According to HSE06+BSE, Ba₂HfZrO₆ (No. 225) (at 20 GPa) has an index of refraction at 589 nm (excitons included) of 2.214.

According to HSE06 hybrid DFT, Cs₂SnCl₅Br (No. 107) has a calculated band gap Eg of 3.6 eV.

At the M06-HF level, Ba₂ZnO₃ (No. 71) (in the unit cell of Sr₂ZnO₃) shows a calculated lowest direct band-gap energy E_dir of 7.893 eV.

According to v2-sregTM, BiInSb₂Te₆ (No. 8) has a calculated lowest direct band-gap energy E_dir of 0.715 eV.

According to r2SCAN meta-GGA, In₃Se₂S₂ (No. 12) ((001) in-plane biaxial strain of -1.5%) has an atomic volume of 24 A^3/atom.

At the HISS level, TaNbCuAl₃ (No. 160) (+2% uniaxial strain parallel to [11̄00]) shows an elastic strain energy of 5.707 meV atom⁻¹ and a uniaxial stress (tension positive) of 5.999 GPa.

At the DFT-LDA level, K2MgZrS4 (P2/m) shows an atomic volume of 22 A^3/atom.

According to HSE06 hybrid DFT, ZrVMo (No. 156) has a bulk modulus of 166 GPa.

In experiments on unstrained Bi2O2Se (I4/mmm), the volume is 18.49 Å³/atom (diffraction). According to r2SCAN meta-GGA, Bi₂O₂Se (bismuth oxyselenide) (No. 139) (-1% uniaxial strain parallel to [100]) has an atomic volume of 19 A^3/atom.

According to r2SCAN meta-GGA, RuPtGaAl (No. 216) has an atomic volume of 14 A^3/atom.

When GaN (P63mc) is measured, the band gap is 3.4 eV (bulk). At the r2SCAN meta-GGA level, rock-salt gallium(III) nitride shows a calculated lowest direct band-gap energy E_dir of 3.378 eV.

According to DSH, CaMgTl2Cl6 (R-3) has a calculated lowest direct band-gap energy E_dir of 6.767 eV.

According to r2SCAN meta-GGA, SrCaPbSnO₆ (No. 7) has an atomic volume of 14 A^3/atom.

At the revM11 level, Rb₂AuBr (No. 166) (in the unit cell of Rb₂AuCl) shows a calculated lowest direct band-gap energy E_dir of 7.551 eV.

At the r2SCAN meta-GGA level, Hf₅ZrGa₂N₂ (No. 38) shows a theoretical density of 11.62 g/cm^3, a mean distance to the closest neighbouring atom of 2.355 Å, a unit cell dimension a of 8.751 Å, a lattice parameter b of 3.350 Å, a c-axis length of 11.23 Å and an average Hf-site bond length (2 nearest neighbors) of 2.246 Å.

At the WC level, NaBeAs (No. 187) (remark: doubtful) shows an average electron effective mass of 0.38 m_0.